Task: estimate the MACE-MPA-0 (machine-learned potential) result for Zr2NiPt [#26].
Answer: atomic volume 18 Å^3/atom

Q: What does PBEsol+DMFT give for Ni3Te4 [C2/m] (at 4.5 GPa)?
A: The largest persistent d-electron local moment in the paramagnet is 0.087 Bohr magnetons, the largest instantaneous d-electron local moment is 0.989 Bohr magnetons and the quasiparticle mass enhancement factor m*/mb is 1.230.

Task: estimate the DFT-PBEsol result for MgIn [#12].
Answer: density of states within about 0.2 eV of the Fermi energy 0.420 states/eV per atom

Q: What does DFT (LDA) give for ScCo2C [P6222] (at 10 GPa)?
A: The density of states within about 0.4 eV of the Fermi energy is 0.842 states/eV per atom.

Experiment gives Ni0.2Mn0.8Al (alloy, Pm-3m) a saturation moment per atom of 0.62 μB (4 K, vibrating sample magnetometry).
Task: estimate the DFT (r2SCAN) result for Mn4NiAl5 [#123].
Answer: net spin moment 1.1 μB per atom

Task: estimate the SevenNet-l3i5 (machine-learned potential) result for SnSbSe2 [#11] (biaxially strained by -1.5% in the (001) plane, cell otherwise fixed).
Answer: energy relative to the unstrained structure 1.218 meV/atom and mean in-plane stress (negative in compression) -0.477 GPa

Task: estimate the MS2 result for alpha-Cr (+6.75% shear deformation between [001] and [110]).
Answer: density of states within about 0.2 eV of the Fermi energy 0.611 states/eV per atom, average Fermi velocity 5.766 10⁵ m/s, energy relative to the unstrained structure 17.91 meV/atom and shear stress τ 7.998 GPa

Experimentally, MgO (rock salt, Fm-3m) has a band gap of 7.83 eV.
Task: estimate the hybrid DFT (HSE06) result for MgO [#160].
Answer: calculated minimum direct band gap 5.248 eV

Q: What does OFR2 give for Cu2AlBSe4 [#82]?
A: The conduction-band effective mass is 0.15 mₑ.

Task: estimate the HSE12s result for AlB4N5 [Imm2].
Answer: calculated bandgap energy 4.8 eV

Q: What does DFT (r2SCAN) give for SrCaMgPAs [#36] (biaxially strained by +3.6% in the (100) plane, cell otherwise fixed)?
A: The reciprocal of the direction-averaged inverse hole effective mass is 0.494 mₑ, the energy relative to the unstrained structure is 20.16 meV/atom and the mean in-plane stress (negative in compression) is 3.301 GPa.

Q: What does N12-SX give for AcCuTeO6 [#149]?
A: The calculated bandgap energy is 2.6 eV.